Simulation summary

AlSiP [No. 160] was studied in GGA-PBEsol, where its E_f equals -0.33 eV atom⁻¹. Ge2SiC [No. 25] (-1.5% isotropic strain within the (001) plane) was studied in r²SCAN+D3(BJ)-ATM, where its average DOS within approximately ±0.2 eV of the Fermi level equals 0.210 states/eV per atom and its mean Fermi speed equals 9.734 10⁵ m/s. Within HSE, Ca2La2CuAgP4 [No. 8] is found to have a calculated minimum direct band gap of 0.818 eV. In4GaAsSb4 [No. 44] was studied in BEEF-vdW (remark: without LO-TO splitting), where its maximum zone-center phonon frequency (no LO-TO splitting) equals 197 cm⁻¹. CaAlLaGa [No. 216] was studied in HSE (remark: doubtful: it includes the strain energy of another functional's geometry), where its E_f equals -0.41 eV atom⁻¹. Within AM05, Mg3BN3 (magnesium boronitride) [No. 123] (-1.6% isotropic strain within the (001) plane) is found to have a calculated VBM–CBM gap of 0.48 eV. Within SevenNet-l3i5 (machine-learned potential), ordered CdS0.6Se0.4 [No. 119] (-2% uniaxial strain parallel to [001]) is found to have an energy relative to the unstrained structure of 0.803 meV/atom and a tension-positive uniaxial stress of -0.448 GPa. Within DFT-LDA, NbAg3 [No. 129] is found to have an average volume per atom of 16.6 A^3/atom. Rb2KTlI4 [No. 10] was studied in rev-vdW-DF2 (remark: doubtful), where its CBM effective mass equals 0.50 m_0. Within r²SCAN, Na6B2AsP3 [No. 146] is found to have a calculated minimum direct band gap of 2.323 eV. Pt2CuAl [No. 99] was studied in HSE (remark: doubtful: it includes the strain energy of another functional's geometry), where its E_f equals -0.58 eV atom⁻¹. Within GGA-PBEsol, CuPbF6 [R-3] is found to have an average volume per atom of 14.8 A^3/atom. NaNbSe2 [No. 194] was studied in PET-OMAD-S (machine-learned potential), where its Hill shear modulus equals 38.80 GPa, its Young's modulus (Voigt–Reuss–Hill average) equals 96.94 GPa, its C11 equals 126.7 GPa, its C12 equals 47.08 GPa, its C13 equals 32.84 GPa and its C33 equals 106.0 GPa. As measured, RuB2 (Pmmn) has a volume of 8.97 Å³/atom (diffraction). RuB2 [Pmmn] was studied in GGA-PBEsol, where its average volume per atom equals 8.8 A^3/atom. Mg2ZnCdTi2O8 [Imm2] was studied in HSE, where its calculated VBM–CBM gap equals 3.96 eV. Within GW (G0W0@HSE06), BaAl2SiSe6 [P1] (+1.2% biaxial strain in the (010) plane) is found to have a calculated VBM–CBM gap of 4.09 eV. Within r²SCAN, InBiO2 [R-3m] (remark: without LO-TO splitting) is found to have a maximum zone-center phonon frequency (no LO-TO splitting) of 528 cm⁻¹. lithium niobite (LiNbO2) (-1% isotropic strain within the (10-10) plane) was studied in r²SCAN (remark: without LO-TO splitting), where its maximum zone-center phonon frequency (no LO-TO splitting) equals 724 cm⁻¹. InNbO3 [No. 99] was studied in r²SCAN (remark: doubtful: it relaxed to a cell whose proportions differ from the given one's by over 8%), where its average volume per atom equals 15.6 A^3/atom. MgCdZn2TeS3 [Cm] was studied in SevenNet-0+D3(BJ) (machine-learned potential), where its E_f equals -0.81 eV atom⁻¹. Within GGA-PBEsol, Ag7TaO6 [No. 146] (remark: doubtful) is found to have a ⟨ε∞⟩ of 7.302 and a n_avg (long-wavelength limit, mean over directions) of 2.702. Ti8NbVCo2 [No. 139] (biaxially strained by +3% in the (001) plane, cell otherwise fixed) was studied in MACE-MPA-0 (machine-learned potential), where its energy relative to the unstrained structure equals 23.02 meV/atom and its ⟨σ∥⟩ (tension positive) equals 7.322 GPa. NbPdSi [P-62m] was studied in MACE-MPA-0 (machine-learned potential), where its Hill shear modulus equals 76.22 GPa, its Young's modulus (Voigt–Reuss–Hill average) equals 202.1 GPa, its C11 equals 264.0 GPa, its C12 equals 136.1 GPa, its C13 equals 171.6 GPa and its C33 equals 254.9 GPa. V2Fe [No. 164] was studied in GGA-PBEsol (remark: without LO-TO splitting), where its maximum zone-center phonon frequency (no LO-TO splitting) equals 316 cm⁻¹.